revPBE0 predicts that a H dopant on an O site (H_O) (4-fold site) in GdNbO₄ (gadolinium niobate) [C2/c] (doped with 12.5% hydrogen) has a theoretical widest gap near the Fermi level of 3.345 eV, a net spin moment of the cell of 15 μB and a largest spin moment on one atom of 6.848 μB. Experimentally, GdNbO4 (C2/c) has an optical gap of 4.93 eV (from a fit that allows for excitons, at an unstated temperature, by diffuse reflectance, on a powder).
DFT-PBEsol gives Np₂Pt₂In(100) [P4/mbm] (t_film = 7.6 Å) a density of states within about 0.2 eV of the Fermi level of 3.021 states/eV per atom, a spin polarisation near the Fermi level of 78.30 % and a largest spin moment on one atom of 3.981 μB.
DFT-r2SCAN predicts that a Fe dopant on a Cr site (Fe_Cr) in C15 NbCr₂ (1 of 16 replaced) has a substitution energy of 0.30 eV.
PBEsol+D3 gives a Ca dopant on a Mg site (Ca_Mg) in Rb₂MgZn₂Se₄ [C2/m] (1 of 4 replaced) (remark: doubtful: it includes the strain energy of another functional's geometry) a substitution energy of -1.56 eV.